Calculated properties

[r2SCAN] BeHg4Se5 (I-4), +2% biaxial strain in the (001) plane: elastic strain energy = 3.222 meV/atom, average of the two in-plane principal stresses (tension taken as positive) = 0.963 GPa
[N12] FeEu2H6 (Fm-3m), (001) biaxial strain, ε = +1%: volume = 10.4 A^3/atom
[HSE12+SOC] Bi4Se3O4 (Amm2): calculated Eg = 1.04 eV
[r2SCAN] Hf5Pt3 (P-4m2): volume = 18.6 A^3/atom
[r2SCAN] Zn2HgMgTe3Se (Cm): ⟨ε∞⟩ = 7.572, long-wavelength index of refraction (isotropic average) = 2.752
[HSE06] Bi2Eu3 (P-3m1): polycrystalline shear modulus in the Voigt-Reuss-Hill approximation = 13.91 GPa, Hill-averaged Young's modulus = 35.94 GPa, elastic tensor component C11 = 51.92 GPa, elastic tensor component C12 = 24.18 GPa, elastic tensor component C13 = 21.74 GPa, elastic tensor component C33 = 30.94 GPa
[HSE06] ZnMg4Se5 (R3m), under 6 GPa: calculated smallest direct gap = 3.393 eV
[r2SCAN] InTi6Si (P-6m2): crystal density = 5.343 g/cm3, average nearest-neighbor distance ⟨dNN⟩ = 2.830 Å, cell parameter a = 5.760 Å, length of lattice vector c = 4.652 Å, average distance from the Si site to its 12 nearest neighbors = 2.854 Å
[optB88-vdW] Rb2K2Sr3CaAs4 (Fmm2): average electron effective mass = 0.21 mₑ
[PBEsol] SnGeSi4 (I-4m2): volume = 22.5 A^3/atom
[PET-OMat-S (machine-learned potential)] SnCu2La2 (Cmmm) (remark: without LO-TO splitting): highest phonon wavenumber at q = 0 (without LO–TO splitting) = 163 cm⁻¹
[r2SCAN] AuLaO3 (Ama2): volume = 15.1 A^3/atom; vs experiment: AuLaO3 (Pbcm): volume = 15.02 Å³/atom (diffraction)
[r2SCAN+SOC] TaWTi2C4 (P3m1): density of electronic states g(E) within roughly 0.2 eV on either side of the Fermi level = 0.490 states/eV per atom
[MACE-MPA-0 (machine-learned potential)] AlAgSTe (I212121) (remark: without LO-TO splitting): highest phonon wavenumber at q = 0 (without LO–TO splitting) = 375 cm⁻¹
[rVV10] C11b molybdenum digermanide, sheared by +4.5% between the [001] and [100] axes: density of electronic states g(E) within roughly 0.2 eV on either side of the Fermi level = 0.307 states/eV per atom, avg. Fermi velocity vF = 3.819 10⁵ m/s, elastic strain energy = 12.60 meV/atom, shear stress = 5.684 GPa
[HISS] Mg3InN3 (P4/mmm): volume = 12.5 A^3/atom
[PET-OMAD-S (machine-learned potential)] CuZr4Hf (P4/mmm): polycrystalline shear modulus in the Voigt-Reuss-Hill approximation = 22.25 GPa, Hill-averaged Young's modulus = 61.86 GPa, elastic tensor component C11 = 126.7 GPa, elastic tensor component C12 = 63.96 GPa, elastic tensor component C13 = 91.21 GPa, elastic tensor component C33 = 99.80 GPa
[PBEsol] ZnBe2Se3 (Cc): volume = 18.5 A^3/atom
[HSE06] KTlH2F4 (I422): average electron effective mass = 0.93 mₑ
[LDA] Pt2Ru (P-3m1): density of electronic states g(E) within roughly 0.2 eV on either side of the Fermi level = 1.217 states/eV per atom, avg. Fermi velocity vF = 4.269 10⁵ m/s
[OFR2] RuIr (Pmma): density of electronic states g(E) within roughly 0.4 eV on either side of the Fermi level = 0.957 states/eV per atom, mixing energy relative to Ru and Ir in the P63/mmc structure = -90.29 meV/atom
[GW (G0W0 from r2SCAN)] ReZnO3 (R-3): calculated smallest direct gap = 1.287 eV
[MACE-MPA-0 (machine-learned potential)] AlCuTi (Imma): frequency of the lowest Γ-point optical mode (negative values denote imaginary frequencies) = 88.06 cm⁻¹
[CAM-B3LYP] monoclinic silver carbonate, under 2.5 GPa: volume = 12.8 A^3/atom; vs experiment: Ag2CO3 (P21/m) at ambient pressure: volume = 12.57 Å³/atom (diffraction)